Computed values

Crystal, Space group, Case, Theory, Remark, Result, experiment
alpha-tin(II) sulfide, -, uniaxial strain ∥ [001]: -0.5%, rev-vdW-DF2, -, maximum distance from S to its first-shell neighbors 2.699 Å; mean transverse normal strain 0.148 %, -
α-aluminium hydride, -, uniaxial strain ∥ [0001]: -2%, r²SCAN, -, theoretical Eg (direct) 3.389 eV, "unstrained AlH3 (R-3c): optical gap = 3.72 eV (powder, UV-vis diffuse reflectance absorption edge)"
tetragonal AuReO4, "I41/a, tetragonal", -, PBEsol, -, harmonic average of the effective mass of holes over crystal directions 1.514 mₑ, -
InGaSe2, -, atomically thin sheet, HSE06, doubtful, E_vac − E_CBM 4.23 eV, -
trigonal Hf2TiO6, "P-3m1, trigonal", -, r²SCAN, -, mean atomic volume 10.3 Å^3/atom, -
orthorhombic WO3 (tungstic oxide), "Cmcm, orthorhombic", uniaxial strain ∥ [001]: +1.2%, r²SCAN, -, total energy per atom referenced to zero strain 2.218 meV per atom; uniaxial normal stress (compression negative) 4.450 GPa, -
Mg2CdGe3O6, Cm, at 3 GPa, PBEsol, -, theoretical band-gap energy 1.33 eV, -
orthorhombic Al3AsSb2, "Imm2, orthorhombic", -, revPBE+D3(BJ), -, incompressibility 62 GPa, -
AgF2 (silver difluoride), -, atomically thin sheet, PBEsol, -, work function φ 7.02 eV, -
cubic CoFe, "Pm-3m, cubic", -, LDA, -, electronic density of states near the Fermi level (within about 0.2 eV) 0.835 states/eV per atom; spin polarization near the Fermi level -68.46 %; maximum atom-resolved spin moment 2.565 μB, "ordered moment = 3 μB (CuZn type, for Fe, ordered state)"
2H-zinc(II) sulfide, -, "uniaxial [11-20] strain of -3.6%, laterally clamped", PBEsol+D3(BJ), -, harmonic average of the effective mass of holes over crystal directions 0.455 mₑ; total energy per atom referenced to zero strain 10.62 meV per atom; uniaxial normal stress (compression negative) -5.056 GPa, "unstrained ZnS (P63mc): hole mass = 0.49 m_e (in the basal plane, top)"
wurtzite CuCl, P63mc, -0.5% biaxial strain in the (0001) plane, GW (G0W0 from LDA), -, theoretical Eg (direct) 1.567 eV, unstrained CuCl (F-43m): band gap = 3.4 eV